When Ti2PtAu in P4/mmm, no. 123 is calculated with GGA-PBEsol, the bulk modulus B_0 is 191 GPa.
We ran GGA-PBEsol on Ba4Li3AgAs4 in Imm2, no. 44 (remark: doubtful) and found that its orientationally averaged electronic relative permittivity ε_r,∞ is 10.54 and its polarization-averaged long-wavelength refractive index is 3.246.
We ran GGA-PBEsol on ZrSi2C3 in Imm2, no. 44 (uniaxial [010] strain of -1.5%) (remark: without LO-TO splitting) and found that its ω_max(Γ) is 788 cm⁻¹.
We ran PET-OMAD-S (machine-learned potential) on GaB2As2Sb in Imm2, no. 44 and found that its bulk modulus B_0 is 95 GPa.
We ran r²SCAN on Sc6AlSnC2 in Fm-3m and found that its mean atomic volume is 18.4 Å³ per atom.
When Ag3InGa2Te6 in C2, no. 5 is calculated with GGA-PBEsol, the speed of sound (shear waves, polycrystal) is 1.585 km s⁻¹ and the Debye temperature derived from elastic moduli is 169.2 K.
We ran HSE on AgAlS2 in P3m1, no. 156 and found that its lattice parameter a is 3.519 Å, its lattice constant c is 6.858 Å, its crystal density is 4.492 g/cm^3 and its mean NN distance is 2.413 Å. When it is measured, a = 3.5, c = 6.84 Å (diffraction). When AgAlS2 (chalcopyrite, I-42d) is measured, the density is 3.94 g/cm³.
We ran HSE on Sr4Au in P2/m and found that its mean atomic volume is 49.4 Å³ per atom.